1. ZrSrO3 in Imma, -2.4% isotropic strain within the (001) plane: PET-OMat-S+D3(BJ) (machine-learned potential) total energy per atom referenced to zero strain 14.37 meV atom⁻¹, average in-plane stress (tensile positive) -7.119 GPa
2. chalcopyrite GaLiSe2: HSEsol calculated direct gap Eg,dir 3.116 eV; vs observed: band gap = 3.3 eV (powder, diffuse reflectance)
3. ReBaO3 in P6_3mc: vdW-DF-C09 calculated VBM–CBM gap 0.0 eV
4. PtTiS2Se2 in P2/m, using the HfPtS2Se2 cell parameters: B3LYP calculated VBM–CBM gap 1.2 eV
5. CrMoSe6 in Pm: PBE+D3(BJ) density ρ 4.872 g/cm^3, mean NN distance 2.228 Å, lattice constant a 5.603 Å, cell length b 6.981 Å, c 6.053 Å, conventional-cell β 116.5 deg
6. GaLaBaO4 in I4mm: MACE-MPA-0+D3(BJ) (machine-learned potential) E_f -2.9 eV per atom
7. Mg2CdZn3O6 in P3m1, +1% biaxial strain in the (0001) plane: HSE06@PBE calculated direct gap Eg,dir 1.938 eV
8. CdHf2 in I4/mmm: PET-OMat-S (machine-learned potential) E_f -0.1 eV per atom
9. Sb2S3, sheet, +1% biaxial strain in its plane: PW91 (remark: without LO-TO splitting) highest optical phonon frequency at Γ 271 cm⁻¹
10. LaSi2TaO8 in I-4m2: DFT-PBEsol lattice constant a 6.866 Å, c 5.977 Å, density ρ 5.940 g/cm^3, mean NN distance 1.743 Å
11. CaSrSTe in R3m, uniaxially strained by +2% along [0001]: DFT-PBE lattice constant a 4.360 Å, c 22.15 Å, density ρ 3.925 g/cm^3, mean NN distance 3.047 Å, shortest bond length from S to its first coordination sphere 2.981 Å, largest S–ligand distance in the first coordination shell 3.061 Å
12. MoSeTe in P-6m2, (0001) biaxial strain, ε∥ = +2.4%, ε⊥ = 0: rev-vdW-DF2 mean NN distance 2.657 Å, shortest bond length from Se to its first coordination sphere 2.587 Å, largest Se–ligand distance in the first coordination shell 2.587 Å